{"compound": "Hf₄AlC₂As", "space_group": "P6̄m2, hexagonal", "method": "DFT (r2SCAN)", "density of states within about 0.2 eV of the Fermi level [states/eV per atom]": 0.389}
{"compound": "YC₂", "space_group": "C2/m, monoclinic", "method": "hybrid DFT (HSE06)", "formation energy [eV/atom]": -0.35, "experimental value": "YC2 (I4/mmm): formation enthalpy -0.314 eV per atom (give or take 0.059, at 298 K, by Knudsen effusion mass spectrometry)"}
{"compound": "MgLa4Ag2Zn", "space_group": "R-3m", "method": "PET-OMat-S (machine-learned potential)", "volume [Å³/atom]": 28.5}
{"compound": "CsMnOSe", "space_group": "P4/nmm, tetragonal", "method": "DFT (r2SCAN)", "remark": "not the ground state", "density [g/cm³]": 4.595, "mean distance to the nearest neighbour [Å]": 2.511, "lattice constant a [Å]": 4.416, "lattice constant c [Å]": 10.48, "mean distance from the Cs site to its 8 nearest neighbours [Å]": 3.228}
{"compound": "Zr₂Mo₃WO₁₆", "space_group": "P1, triclinic", "method": "hybrid DFT (HSE06)", "calculated band gap [eV]": 4.44}
{"compound": "VO₂", "space_group": "Cmcm, orthorhombic", "system": "+2.25% biaxial strain in the (001) plane", "method": "DFT (PBEsol)", "volume [Å³/atom]": 11.8, "experimental value": "unstrained VO2 (P21/c): volume 9.79 Å³/atom (diffraction)"}
{"compound": "Nb6Sn2As", "space_group": "P-62m", "method": "hybrid DFT (HSE06)", "formation energy [eV/atom]": -0.35}
{"compound": "C10H18Br2N4O2Sn", "space_group": "P-1", "method": "HSE12", "calculated band gap [eV]": 5.28}